Computed values

Compound  Space group  System  observed  Method  Remark  Result
W2Ga3  P4/m  -  -  PW91  -  density of states within about 0.2 eV of the Fermi level 0.476 states/eV per atom
YNaCs$_{2}$F$_{6}$  Fm-3m  -  -  DFT-LDA  -  static dielectric constant 8.4
NbTaAg$_{2}$O$_{6}$  R3  biaxial ε$_{∥}$ = -2%, (0001) plane  -  PET-OMat-S+D3(BJ) (machine-learned potential)  -  energy relative to the unstrained cell 7.483 meV/atom; mean in-plane stress, positive in tension -5.023 GPa
Pd$_{2}$Pt  I4/mmm  -  -  DFT (PBE)  -  density of states within about 0.2 eV of the Fermi level 2.102 states/eV per atom
MoNb$_{2}$ZrN$_{4}$  Cm  biaxial ε$_{∥}$ = +2%, (100) plane  -  DFT (r2SCAN)  -  density of states within about 0.2 eV of the Fermi level 0.244 states/eV per atom; energy relative to the unstrained cell 12.98 meV/atom; mean in-plane stress, positive in tension 9.486 GPa
AlScGaInS$_{6}$  Cm  -  -  DFT (PBE)  -  calculated smallest direct gap 1.302 eV
Mn3CuV4O12  R-3  -  -  PBE+U  -  formation energy -2.12 eV per atom
Cs2PbSnI6  P4/mmm  -  -  DFT (PBEsol)  -  electron effective mass 0.14 electron masses
VInNAs  P3m1  -  -  hybrid DFT (HSE06)  -  largest spin moment on one atom 1.538 μB
AgPd  P3m1  -1.2% biaxial strain in the (11-20) plane  -  EAM (force field)  -  energy relative to the unstrained cell 2.463 meV/atom; mean in-plane stress, positive in tension -2.064 GPa
Hf2ZrTiO8  I-42m  +1.6% uniaxial strain along [100]  -  DFT (PBE)  -  volume 11.2 Å³ per atom
InCu  P4/mmm  -  -  DFT (r2SCAN)  -  formation energy 0.13 eV per atom
Cu$_{9}$EuMg$_{2}$  P6$_{3}$/mmc  -  -  DFT-LDA  doubtful  density of states within about 0.4 eV of the Fermi level 0.704 states/eV per atom; spin polarisation near the Fermi level 45.10 %
SnPbTe$_{2}$  R-3m  -  -  DFT (PBE)  -  bulk modulus 40 GPa
double perovskite InCuCs$_{2}$Br$_{6}$  -  -  -  SevenNet-0 (machine-learned potential)  -  volume 32.7 Å³ per atom
cubic NiAs$_{2}$  -  -  -  MACE-MPA-0 (machine-learned potential)  without LO-TO splitting  highest zone-center phonon 251 cm⁻¹
cubic CsO$_{4}$Cl  -  -0.5% uniaxial strain parallel to [110]  unstrained CsO4Cl (F-43m): volume 21.01 Å³/atom (diffraction)  DFT-LDA  -  volume 18.4 Å³ per atom
TaSiC$_{2}$  R3m  -  -  DFT (PBEsol)  -  density of states within about 0.2 eV of the Fermi level 0.385 states/eV per atom; mean Fermi velocity 3.735 10⁵ m/s
Nb$_{4}$TaCN$_{4}$  Amm2  sheared by +1.5% between the [010] and [100] axes  -  DFT (r2SCAN)  -  mean distance to the nearest neighbour 2.216 Å; shortest distance from Ta to its first shell of neighbours 2.195 Å; longest distance from Ta to its first shell of neighbours 2.243 Å
ZrSSe  P3m1  -  -  hybrid DFT (HSE06)  -  calculated smallest direct gap 2.010 eV
SrSnO3  Imma  +1.6% uniaxial strain along [100]  unstrained SrSnO3 (Pnma): volume 13.13 Å³/atom (diffraction)  PET-OMat-S (machine-learned potential)  -  volume 13.9 Å³ per atom
Ga$_{2}$InScO$_{6}$  R3  biaxial ε$_{∥}$ = +1.5%, (0001) plane  -  DFT-LDA  -  electron effective mass 0.29 electron masses
Ni$_{4}$PdPtFe$_{2}$  Pmmm  -  -  MACE-MPA-0 (machine-learned potential)  -  formation energy -0.11 eV per atom
TaP  P-6m2  -  -  DFT (PBE)  -  volume 16.0 Å³ per atom
ordered Sr$_{0.5}$Ca$_{0.5}$O  R-3m  -  -  MACE-MPA-0 (machine-learned potential)  -  lowest optical phonon at the zone centre (negative if imaginary) 130.8 cm⁻¹
KO$_{3}$Br  R3m  -3% (0001) biaxial strain, out-of-plane dimension fixed  -  PBEsol+D3  doubtful: it relaxed to a cell whose proportions differ from the given one's by over 8%  electron effective mass 0.47 electron masses
InGaCuO4  R3m  +2% uniaxial strain along [0001], other dimensions held  -  DFT (PBEsol)  -  mean distance to the nearest neighbour 1.991 Å; shortest distance from In to its first shell of neighbours 2.189 Å; longest distance from In to its first shell of neighbours 2.254 Å
Pb$_{3}$GeSe$_{4}$  -  2D sheet  -  DFT-LDA  doubtful  ionization energy 4.14 eV
RbLaTa2O7  P4/mmm  +2% biaxial strain in the (110) plane  -  DFT (PBEsol)  -  energy relative to the unstrained cell 5.093 meV/atom; mean in-plane stress, positive in tension 2.822 GPa
Sn$_{2}$Pb$_{2}$S$_{3}$Te  Pmmm  -  -  PET-OMat-S (machine-learned potential)  -  bulk modulus 46 GPa
LiBO2  I-42d  -1.5% uniaxial strain along [001]  unstrained LiBO2 (P21/c): optical gap 7.56 eV (vacuum-UV transmission cutoff)  DFT-LDA  -  calculated band gap 7.09 eV
ordered SnS$_{1.6}$Se$_{0.4}$  P-3m1  -  -  DFT (PBEsol)  -  hole mass (harmonic mean over directions) 0.430 m_e